PBEsol predicts that Cs2AuCuO4 [Amm2, No. 38] has an average volume per atom of 22.9 A^3/atom.
PBEsol predicts that Chevrel phase Mo6CaS8 (-1.6% uniaxial strain along [0001]) has an average volume per atom of 17.7 A^3/atom.
PBE gives GeSi2O6 [C222, No. 21] (+2% uniaxial strain along [001]) an average volume per atom of 15.1 A^3/atom.
PBEsol predicts that GeSiO4 [Fmmm, No. 69] (at 8 GPa) has an average volume per atom of 18.2 A^3/atom.
MACE-MPA-0 (machine-learned potential) predicts that K2BiSbO6 [R3, No. 146] (-3% biaxial strain in the (10-10) plane) has an average volume per atom of 16.2 A^3/atom.
PET-OMAD-S+D3(BJ) (machine-learned potential) gives hafnium(IV) iodide [P2/c, No. 13] an average volume per atom of 35.4 A^3/atom. When HfI4 (C2/c) is measured, the volume is 40.23 Å³/atom (diffraction).
PBE gives Ca3Cu2O4Cl2 [I4/mmm, No. 139] an average volume per atom of 15.0 A^3/atom.
LDA gives Pt3Cu [Pmmm, No. 47] (+2.4% uniaxial strain along [001]) an average volume per atom of 14.1 A^3/atom.
r2SCAN gives Au2InGaO4 [C2/m, No. 12] (-2% uniaxial strain along [001]) an average volume per atom of 13.2 A^3/atom.
PBE gives TiSiC2 [P63mc, No. 186] an average volume per atom of 11.8 A^3/atom.
r2SCAN predicts that zinc tin nitride [Pm, No. 6] has an average volume per atom of 13.6 A^3/atom.
PBEsol predicts that tripotassium hexafluorocobaltate [Fm-3m, No. 225] (+1.5% biaxial strain in the (001) plane) has an average volume per atom of 17.0 A^3/atom.
PBE predicts that Pd2Na [P63/mmc, No. 194] has an average volume per atom of 18.3 A^3/atom.
PBE predicts that body-centered cubic platinum has an average volume per atom of 15.8 A^3/atom. Experiment gives Pt (Fm-3m) a volume of 15.09 Å³/atom (diffraction).
LDA predicts that sulphur [C2/m, No. 12] has an average volume per atom of 16.6 A^3/atom. In experiments on S (Fddd), the volume is 25.76 Å³/atom (298 K, diffraction).
PW91 predicts that carborundum [P-6m2, No. 187] has an average volume per atom of 9.4 A^3/atom. Experimentally, SiC (27-layer polytype, R3m) has a volume of 10.34 Å³/atom (diffraction).
Stillinger-Weber (force field) gives HgZnSTe [R3m, No. 160] an average volume per atom of 26.6 A^3/atom.
PBE predicts that PbNi3SnS2 [R-3m, No. 166] has an average volume per atom of 17.5 A^3/atom.
LDA gives Hf2PtS4Se2 [P-3m1, No. 164] an average volume per atom of 20.4 A^3/atom.
PBEsol predicts that AuTlTe2 [I-4m2] (-2.25% biaxial strain in the (001) plane) has an average volume per atom of 28.0 A^3/atom.
PBEsol predicts that Ba2AsNbO6 [P4/mmm, No. 123] has an average volume per atom of 13.8 A^3/atom.
optB88-vdW gives hexagonal boron nitride (-3% biaxial strain in the (0001) plane) an average volume per atom of 8.4 A^3/atom. As measured, unstrained BN (P63/mmc) has a volume of 9.04 Å³/atom (diffraction).
PBEsol gives B2 rhodium aluminide [Pm-3m, No. 221] an average volume per atom of 13.1 A^3/atom.
MACE-MPA-0 (machine-learned potential) predicts that GeSiCSn [P3m1, No. 156] has an average volume per atom of 18.3 A^3/atom.
PBEsol predicts that LiNbO3-type zinc tin trioxide (+1% uniaxial strain along [11-20]) has an average volume per atom of 11.4 A^3/atom.
MACE-MPA-0 (machine-learned potential) predicts that Ag5CuSn2 [Pmm2, No. 25] (+0.75% uniaxial strain along [100]) has an average volume per atom of 18.7 A^3/atom.
r2SCAN gives CsRbO [F-43m, No. 216] an average volume per atom of 28.4 A^3/atom.
PBE predicts that MgCu2TiTe4 [I-4, No. 82] has an average volume per atom of 29.3 A^3/atom.
r2SCAN+rVV10 gives HfGeSiO6 [P2, No. 3] an average volume per atom of 17.9 A^3/atom.
PBE gives GeBi2S2Te2 [Imm2] an average volume per atom of 34.0 A^3/atom.
LDA predicts that zinc-blende GaN [F-43m] (+0.75% uniaxial strain along [111]) has an average volume per atom of 11.6 A^3/atom. In experiments on unstrained GaN (P63mc), the volume is 11.52 Å³/atom (diffraction).
PET-OMat-S (machine-learned potential) gives Co9Ag2Cu [Pm, No. 6] an average volume per atom of 12.1 A^3/atom.